Relaxed structures from a DFT study of W on C's site in C (Fd-3m); W relaxed off the site

They can include metastable forms, forms that only their symmetry keeps from distorting, and reference structures, such as a clean host or a free molecule. Many lattices were held, and may come from another functional.

A supercell with the defect (63 C and 1 W atoms, charge +2), relaxed in r2SCAN:
64
Lattice="0 0 7.1222 0 -7.1222 0 7.1222 0 0" pbc="T T T"
W 0.139 -6.371 0.138
C 2.307 -4.843 0.449
C 3.999 -3.109 0.449
C 5.733 -1.417 0.449
C 2.22 -1.33 0.43
C 4.003 -6.685 0.453
C 5.741 -4.851 0.474
C 0.453 -3.113 0.453
C 3.131 -5.78 1.344
C 1.339 -3.996 1.338
C 3.108 -2.218 1.33
C 6.67 -2.241 1.344
C 1.346 -0.455 1.345
C 4.886 -0.449 1.338
C 4.872 -3.982 1.365
C 6.536 -5.646 1.643
C 2.22 -6.663 2.219
C 4 -4.894 2.243
C 2.224 -3.104 2.224
C 5.784 -3.11 2.243
C 0.43 -1.33 2.219
C 3.995 -1.334 2.224
C 5.733 -6.681 2.307
C 0.449 -4.843 2.307
C 1.344 -5.78 3.131
C 3.115 -3.998 3.114
C 1.331 -2.218 3.108
C 4.888 -2.224 3.114
C 6.67 -0.454 3.131
C 3.109 -0.441 3.108
C 4.863 -5.791 3.156
C 6.681 -3.973 3.156
C 0.453 -6.685 4.003
C 3.999 -6.681 3.998
C 2.244 -4.894 4
C 5.78 -4.89 4.018
C 0.449 -3.109 3.998
C 4.005 -3.115 4.004
C 5.784 -1.353 4
C 2.224 -1.334 3.994
C 3.156 -5.791 4.863
C 6.685 -5.795 4.871
C 1.365 -3.982 4.871
C 4.899 -4.009 4.899
C 6.681 -2.266 4.863
C 3.115 -2.224 4.888
C 4.872 -0.475 4.871
C 1.339 -0.449 4.886
C 2.307 -6.681 5.733
C 5.741 -6.707 5.741
C 0.475 -4.851 5.741
C 0.449 -1.417 5.733
C 4.019 -4.89 5.78
C 2.244 -3.11 5.784
C 5.78 -3.129 5.78
C 4 -1.353 5.784
C 1.644 -5.646 6.536
C 6.536 -0.754 6.536
C 4.871 -5.795 6.685
C 3.156 -3.973 6.681
C 6.685 -3.981 6.685
C 4.863 -2.266 6.681
C 1.344 -2.241 6.669
C 3.131 -0.454 6.669

A supercell with the defect (215 C and 1 W atoms, charge +2), relaxed in r2SCAN:
216
Lattice="0 0 10.6834 0 -10.6834 0 10.6834 0 0" pbc="T T T"
W 0.142 -9.934 0.139
C 4.02 -10.236 0.444
C 5.791 -8.455 0.449
C 2.319 -8.393 0.447
C 4.037 -6.65 0.447
C 2.233 -4.892 0.446
C 5.785 -4.894 0.446
C 9.346 -4.899 0.449
C 0.445 -3.128 0.444
C 4.007 -3.115 0.441
C 7.542 -3.145 0.447
C 9.285 -1.428 0.447
C 2.224 -1.332 0.424
C 5.784 -1.341 0.446
C 7.552 -10.248 0.455
C 9.301 -8.409 0.475
C 0.456 -6.661 0.455
C 7.559 -6.667 0.452
C 3.142 -9.336 1.34
C 6.67 -9.346 1.346
C 4.907 -7.558 1.34
C 1.343 -7.548 1.343
C 3.124 -5.776 1.338
C 6.672 -5.78 1.343
C 10.238 -5.778 1.346
C 1.337 -4.006 1.336
C 4.894 -4.003 1.336
C 8.45 -4.015 1.34
C 10.228 -2.251 1.34
C 3.115 -2.223 1.329
C 6.668 -2.233 1.338
C 1.347 -0.455 1.349
C 8.44 -0.451 1.343
C 4.898 -0.445 1.336
C 8.43 -7.538 1.372
C 10.098 -9.207 1.651
C 2.224 -10.217 2.224
C 5.783 -10.239 2.232
C 7.548 -8.455 2.25
C 4.019 -8.45 2.233
C 2.234 -6.666 2.233
C 5.787 -6.671 2.233
C 9.346 -6.657 2.25
C 0.447 -4.892 2.232
C 4.007 -4.889 2.228
C 7.562 -4.895 2.233
C 2.222 -3.11 2.221
C 5.78 -3.115 2.228
C 9.341 -3.127 2.233
C 0.426 -1.332 2.224
C 4.001 -1.331 2.221
C 7.557 -1.342 2.233
C 9.285 -10.238 2.319
C 0.447 -8.393 2.319
C 1.34 -9.336 3.143
C 4.899 -9.344 3.122
C 3.121 -7.562 3.121
C 6.669 -7.56 3.129
C 1.338 -5.776 3.124
C 4.896 -5.78 3.119
C 8.451 -5.777 3.129
C 3.115 -3.999 3.115
C 6.672 -4.004 3.119
C 10.236 -4.007 3.122
C 1.329 -2.223 3.115
C 4.89 -2.224 3.115
C 8.454 -2.23 3.121
C 3.115 -0.437 3.115
C 6.668 -0.446 3.124
C 10.227 -0.449 3.143
C 8.408 -9.345 3.176
C 10.237 -7.516 3.176
C 0.445 -10.237 4.02
C 4.007 -10.234 4.006
C 7.542 -10.239 4.036
C 5.784 -8.455 4.015
C 2.234 -8.45 4.018
C 9.338 -8.446 4.038
C 4.009 -6.671 4.008
C 7.565 -6.673 4.016
C 0.447 -6.65 4.036
C 2.229 -4.889 4.006
C 5.785 -4.894 4.008
C 9.346 -4.893 4.015
C 0.443 -3.115 4.006
C 4.004 -3.112 4.003
C 7.563 -3.117 4.008
C 2.222 -1.331 4.001
C 5.78 -1.337 4.006
C 9.341 -1.342 4.018
C 3.123 -9.344 4.899
C 6.667 -9.348 4.91
C 10.237 -9.345 4.909
C 1.341 -7.558 4.906
C 4.898 -7.563 4.898
C 8.453 -7.561 4.913
C 3.119 -5.78 4.895
C 6.676 -5.784 4.9
C 10.24 -5.775 4.91
C 1.336 -4.003 4.894
C 4.895 -4.004 4.895
C 8.454 -4.007 4.898
C 3.115 -2.223 4.89
C 6.672 -2.228 4.895
C 10.236 -2.231 4.899
C 1.337 -0.445 4.898
C 4.895 -0.445 4.894
C 8.449 -0.449 4.906
C 2.233 -10.239 5.783
C 5.786 -10.239 5.784
C 9.346 -10.242 5.79
C 0.45 -8.455 5.79
C 4.016 -8.455 5.783
C 7.564 -8.457 5.795
C 2.234 -6.67 5.786
C 5.789 -6.675 5.788
C 9.348 -6.672 5.795
C 0.447 -4.894 5.785
C 4.009 -4.894 5.784
C 7.567 -4.897 5.788
C 2.229 -3.115 5.779
C 5.785 -3.118 5.784
C 9.346 -3.124 5.783
C 0.447 -1.341 5.783
C 4.007 -1.337 5.779
C 7.562 -1.342 5.786
C 8.456 -9.352 6.678
C 1.347 -9.346 6.669
C 4.911 -9.348 6.666
C 3.13 -7.56 6.668
C 6.68 -7.566 6.68
C 10.244 -7.564 6.678
C 1.343 -5.78 6.671
C 4.901 -5.784 6.675
C 8.458 -5.789 6.68
C 3.119 -4.004 6.671
C 6.676 -4.009 6.675
C 10.24 -4.019 6.666
C 1.338 -2.233 6.667
C 4.896 -2.228 6.671
C 8.451 -2.238 6.668
C 6.671 -0.452 6.671
C 10.238 -0.455 6.669
C 3.125 -0.446 6.667
C 4.037 -10.239 7.54
C 2.25 -8.455 7.547
C 0.448 -3.145 7.54
C 9.346 -1.359 7.547
C 0.456 -10.248 7.551
C 7.559 -10.246 7.558
C 5.795 -8.457 7.563
C 9.346 -8.454 7.561
C 0.454 -6.667 7.558
C 4.017 -6.673 7.564
C 7.569 -6.677 7.568
C 2.234 -4.895 7.561
C 5.789 -4.897 7.565
C 9.348 -4.904 7.563
C 4.009 -3.117 7.561
C 7.565 -3.125 7.564
C 2.234 -1.342 7.556
C 5.787 -1.342 7.561
C 10.248 -9.357 8.422
C 3.177 -9.345 8.407
C 1.372 -7.537 8.428
C 1.341 -4.015 8.449
C 10.237 -2.285 8.407
C 1.343 -0.451 8.439
C 8.428 -0.481 8.428
C 4.907 -0.449 8.449
C 6.678 -9.352 8.456
C 4.914 -7.561 8.452
C 8.46 -7.569 8.46
C 3.13 -5.777 8.451
C 6.68 -5.789 8.457
C 10.244 -5.786 8.456
C 4.898 -4.007 8.454
C 8.453 -4.022 8.452
C 3.121 -2.23 8.453
C 6.669 -2.238 8.451
C 9.301 -10.268 9.3
C 2.32 -10.238 9.284
C 5.791 -10.242 9.345
C 7.562 -8.454 9.345
C 0.477 -8.409 9.3
C 4.039 -8.446 9.337
C 2.25 -6.656 9.345
C 5.795 -6.673 9.347
C 9.346 -6.67 9.345
C 0.45 -4.899 9.345
C 4.015 -4.892 9.345
C 7.564 -4.904 9.347
C 2.234 -3.127 9.34
C 5.784 -3.124 9.345
C 9.338 -3.147 9.337
C 0.447 -1.428 9.284
C 7.548 -1.359 9.345
C 4.019 -1.342 9.34
C 1.652 -9.203 10.094
C 10.095 -0.76 10.094
C 8.423 -9.356 10.248
C 4.909 -9.345 10.236
C 6.678 -7.564 10.244
C 3.176 -7.516 10.236
C 10.248 -7.532 10.248
C 1.346 -5.778 10.237
C 4.911 -5.775 10.239
C 8.456 -5.786 10.244
C 3.122 -4.008 10.235
C 6.667 -4.019 10.239
C 10.237 -4.017 10.236
C 1.34 -2.251 10.227
C 8.407 -2.285 10.236
C 4.899 -2.231 10.235
C 6.67 -0.455 10.237
C 3.143 -0.449 10.227

A supercell with the defect (63 C and 1 W atoms, charge +2), relaxed in HSE06 with r2SCAN's correction to the forces for the k-mesh:
64
Lattice="0 0 7.0868 0 -7.0868 0 7.0868 0 0" pbc="T T T"
W 0.14 -6.337 0.136
C 2.3 -4.817 0.45
C 3.983 -3.093 0.449
C 5.708 -1.409 0.45
C 2.213 -1.323 0.429
C 3.987 -6.651 0.451
C 5.718 -4.827 0.474
C 0.455 -3.096 0.451
C 3.118 -5.749 1.339
C 1.335 -3.974 1.334
C 3.095 -2.205 1.325
C 6.639 -2.227 1.339
C 1.342 -0.451 1.341
C 4.864 -0.444 1.334
C 4.85 -3.959 1.361
C 6.502 -5.611 1.637
C 2.213 -6.629 2.209
C 3.985 -4.869 2.233
C 2.218 -3.088 2.213
C 5.76 -3.094 2.233
C 0.433 -1.323 2.209
C 3.979 -1.327 2.213
C 5.708 -6.649 2.295
C 0.453 -4.817 2.296
C 4.842 -5.76 3.143
C 1.34 -5.749 3.117
C 3.102 -3.976 3.101
C 6.65 -3.951 3.143
C 1.327 -2.205 3.095
C 4.867 -2.211 3.101
C 3.095 -0.436 3.095
C 6.639 -0.45 3.117
C 0.455 -6.651 3.983
C 3.983 -6.648 3.979
C 2.237 -4.869 3.981
C 5.756 -4.866 3.999
C 0.452 -3.093 3.979
C 3.99 -3.099 3.985
C 2.218 -1.327 3.975
C 5.76 -1.346 3.981
C 3.143 -5.76 4.841
C 6.655 -5.764 4.85
C 1.362 -3.959 4.849
C 6.65 -2.253 4.841
C 4.85 -0.471 4.849
C 4.877 -3.987 4.877
C 3.102 -2.211 4.866
C 1.335 -0.444 4.864
C 5.717 -6.674 5.713
C 2.3 -6.649 5.704
C 0.477 -4.826 5.713
C 0.453 -1.409 5.704
C 4.003 -4.865 5.752
C 2.237 -3.094 5.756
C 5.756 -3.112 5.752
C 3.985 -1.347 5.756
C 1.638 -5.612 6.502
C 6.502 -0.748 6.502
C 3.143 -3.951 6.649
C 4.842 -2.253 6.649
C 1.34 -2.227 6.638
C 3.118 -0.45 6.638
C 4.85 -5.764 6.654
C 6.655 -3.96 6.654

A supercell with the defect (63 C and 1 W atoms, charge +2), relaxed in PBEsol with r2SCAN's correction to the forces for the k-mesh:
64
Lattice="0 0 7.1099 0 -7.1099 0 7.1099 0 0" pbc="T T T"
W 0.14 -6.356 0.136
C 2.22 -1.327 0.429
C 4 -6.673 0.453
C 2.307 -4.833 0.452
C 5.736 -4.843 0.475
C 0.457 -3.107 0.453
C 3.996 -3.103 0.45
C 5.726 -1.414 0.452
C 3.128 -5.767 1.344
C 1.34 -3.987 1.339
C 3.105 -2.212 1.33
C 6.661 -2.234 1.344
C 1.345 -0.451 1.343
C 4.88 -0.446 1.339
C 4.865 -3.972 1.366
C 6.521 -5.627 1.647
C 2.22 -6.65 2.215
C 3.998 -4.885 2.241
C 2.225 -3.098 2.221
C 5.779 -3.104 2.241
C 0.433 -1.326 2.215
C 3.991 -1.331 2.221
C 5.726 -6.672 2.303
C 0.455 -4.833 2.303
C 1.345 -5.767 3.127
C 3.112 -3.988 3.111
C 1.331 -2.212 3.104
C 4.882 -2.218 3.111
C 6.661 -0.451 3.127
C 3.105 -0.438 3.104
C 4.857 -5.778 3.154
C 6.672 -3.963 3.154
C 0.457 -6.673 3.996
C 3.996 -6.67 3.992
C 2.245 -4.885 3.993
C 5.775 -4.881 4.012
C 0.454 -3.103 3.992
C 4.003 -3.109 3.998
C 5.779 -1.351 3.993
C 2.225 -1.331 3.987
C 3.154 -5.778 4.856
C 6.677 -5.784 4.866
C 1.367 -3.972 4.865
C 4.893 -4 4.893
C 6.672 -2.261 4.856
C 3.112 -2.218 4.881
C 4.865 -0.473 4.864
C 1.339 -0.446 4.88
C 2.308 -6.672 5.722
C 5.736 -6.696 5.732
C 0.479 -4.842 5.732
C 0.456 -1.414 5.722
C 4.016 -4.881 5.771
C 2.245 -3.104 5.774
C 5.775 -3.123 5.771
C 3.998 -1.351 5.774
C 1.648 -5.628 6.521
C 6.521 -0.754 6.521
C 4.867 -5.784 6.676
C 3.154 -3.964 6.671
C 6.677 -3.973 6.676
C 4.857 -2.261 6.671
C 1.345 -2.235 6.66
C 3.128 -0.451 6.66
